Task: estimate the DFT-r2SCAN result for the (10-1) surface plane of HfGe15Te8Se8 (P1, No. 1).
Answer: surface energy 0.19 J/m2

Task: estimate the DFT-r2SCAN result for PtAg5 (C2/m, No. 12).
Answer: shear modulus 34 GPa and Young's modulus 94 GPa

Task: estimate the r2SCAN+rVV10 result for Cd2ZnSe3 (Cc, No. 9).
Answer: volume 26.2 Å³/atom

Q: What does DFT-r2SCAN give for the (001) surface plane of Tc5Si3 (I4/mcm, No. 140)?
A: The surface energy is 2.23 J/m2.

Q: What does DFT-r2SCAN give for the (110) surface plane of Hg2SeS (P-4m2, No. 115) (remark: on (110), N next to Hg, H to S)?
A: The barrier to splitting adsorbed NH3 in r2SCAN is 1.53 eV, the barrier to splitting gaseous NH3 in r2SCAN is 1.11 eV, the energy of NH3's fragments side by side in r2SCAN is 1.09 eV and the transition-state energy for splitting NH3 in r2SCAN is 1.113 eV.

Q: What does DFT-r2SCAN give for the (111) surface plane of Rb2LiGaF6 (Fm-3m, No. 225)?
A: The semilocal ionisation energy is 7.41 eV and the semilocal electron affinity is -0.01 eV.

Q: What does DFT-r2SCAN give for the (130) surface plane of Ti3ZnO (Cmcm, No. 63)?
A: The adsorption energy of F by r2SCAN is -2.664 eV.

Task: estimate the r2SCAN+rVV10 result for Ag2MoBr6 (P-31c, No. 163).
Answer: density 5.44 g/cm³, energy above competing phases 19 meV/atom and cohesive energy 2.90 eV/atom

Task: estimate the r2SCAN0 result for rock-salt SrO (Fm-3m).
Answer: calculated band gap 5.85 eV
Experiment gives SrO (Fm-3m) a band gap of 5.7 eV.

Q: What does r2SCAN+rVV10 give for Th2AgZnSi2 (Pmm2, No. 25)?
A: The formation energy is -0.59 eV/atom.

Task: estimate the r2SCAN+U result for CaZn8Fe3(PO4)8 (P-1, No. 2).
Answer: formation energy -2.29 eV/atom

Q: What does RPBE give for Mg6GaGe2 (Immm)?
A: The adsorption energy of H by RPBE is -0.10 eV.

Q: What does DFT-r2SCAN give for Ba8Au5 (C2/m, No. 12)?
A: The shear modulus is 8 GPa and the Young's modulus is 21 GPa.

Q: What does r2SCAN+rVV10 give for Mg5CdO6 (C2/m, No. 12)?
A: The volume is 9.9 Å³/atom.

Task: estimate the r2SCAN+rVV10 result for CsLaZnS3 (Cmcm).
Answer: density 4.10 g/cm³, energy above competing phases 9 meV/atom and cohesive energy 4.43 eV/atom

Task: estimate the QSGW with the vertex result for chalcopyrite CdSiP2.
Answer: band gap by QSGW with the vertex 2.25 eV and least direct gap by QSGW with the vertex 2.25 eV
As measured, it has a band gap of 2.2 eV (chalcopyrite, 0 K) and a smallest direct gap of 2.71 eV (chalcopyrite, 90 K, thermoreflectance).